Calculated properties

1. C2H8ClNOGe in P-1, on the lattice of C2H8ClNOSi: GW (G0W0 from PBEsol) theoretical lowest direct bandgap 6.712 eV
2. Mn2MoSeTe5 in Cm: vdW-DF-cx (remark: doubtful) net magnetic moment μ 0.5 Bohr magnetons per atom
3. In5GaAs2Sb4 in Cm, +1% biaxial strain in the (010) plane: PBEsol E_strain 1.753 meV per atom, mean in-plane stress (negative in compression) 0.914 GPa
4. BiBr₆CsSn in P312: vdW-DF-cx hole effective mass m_h* harmonically averaged over directions 3.295 m_0
5. Ge₄Ir₈Li₃Mg in I4/mmm: mBEEF (remark: doubtful: it includes the strain energy of another functional's geometry) E_f -0.3 eV atom⁻¹
6. Fe₆GaTl in P4/mmm: r2SCAN net magnetic moment μ 1.9 Bohr magnetons per atom
7. AgNb₈ in I4/mmm: r2SCAN+D3(BJ)-ATM volume 18 Å3/atom
8. NbPt₃S₈ in P-3m1, +3.6% biaxial strain in the (0001) plane, other dimensions held: rev-vdW-DF2 density of states within about 0.4 eV of the Fermi energy 0.260 states/eV per atom, E_strain 32.49 meV per atom, mean in-plane stress (negative in compression) 7.299 GPa
9. Fe₃Sn in P6₃/mmc, spins parallel: AM05 net magnetic moment μ 1.6 Bohr magnetons per atom; vs observed: Fe3Sn (P63/mmc): net moment = 1.7 μB/atom (at 2 K, by SQUID magnetometry, on a single crystal)
10. AsGaHRb in P6₃mc: HSE06 theoretical lowest direct bandgap 1.855 eV, Voigt–Reuss–Hill shear modulus 23.98 GPa, E_Hill 58.56 GPa, elastic modulus C11 80.20 GPa, elastic modulus C12 27.14 GPa, elastic modulus C13 15.57 GPa
11. C₂H₆Hg in P2₁/c, at 1 GPa: r2SCAN+D3(BJ) volume 10 Å3/atom
12. L12 Pd₃V, +1% biaxial strain in the (001) plane, other dimensions held: PBEsol density of states within about 0.2 eV of the Fermi energy 1.197 states/eV per atom, spin polarization P close to the Fermi level 88.22 %, maximum local spin moment 1.291 μB, E_strain 3.689 meV per atom, mean in-plane stress (negative in compression) 4.433 GPa